Computed values

formula  space group  case  functional  volume [Å³ per atom]  experiment
PtAu  R-3m  -  SG4  15.9  -
La2GdPb9  P-3m1, trigonal  -  HISS  29.6  -
KGaO2  I-42d, tetragonal  -  DFT-r2SCAN  15.1  KGaO2 (Pbca): volume 15.07 Å³/atom (diffraction)
Nb3Au  Pm-3n  +0.5% biaxial strain in the (110) plane  r2SCAN+SOC  17.8  unstrained Nb3Au (Pm-3n): volume 17.56 Å³/atom (diffraction)
ZrPdSi2  R-3m, rhombohedral  -  PET-OMat-S (machine-learned potential)  16.5  -
Ru2CoAl3  P4/mmm, tetragonal  -  PET-OMat-S (machine-learned potential)  13.0  -
In2GaAsSb2  P3m1, trigonal  -1.5% isotropic strain within the (0001) plane  SG4  29.7  -
Ta2TiC3  Immm, orthorhombic  -  rev-vdW-DF2  10.8  -
Ga2BiSbO8  Immm  -  HISS+SOC  10.9  -
KLa2NbO6  C2/m, monoclinic  +1% isotropic strain within the (001) plane  DFT-r2SCAN  16.0  -
Ba5SeS3Te  Cm, monoclinic  -  DFT-PBEsol  34.4  -
tetragonal FeSi2  -  -0.8% isotropic strain within the (001) plane  HISS  11.6  unstrained FeSi2 (P4/mmm): volume 12.88 Å³/atom (diffraction)
HgCd2ZnTe4  I-4, tetragonal  -  DFT-PBEsol  32.5  -
CsIrTe2  P6_3/mmc, hexagonal  -  rSCAN  30.8  -
CaP  P-6m2, hexagonal  -  DFT-r2SCAN  24.3  -
KAg2VO4  I-42m, tetragonal  at 2.5 gigapascals  PET-OMat-S (machine-learned potential)  15.3  -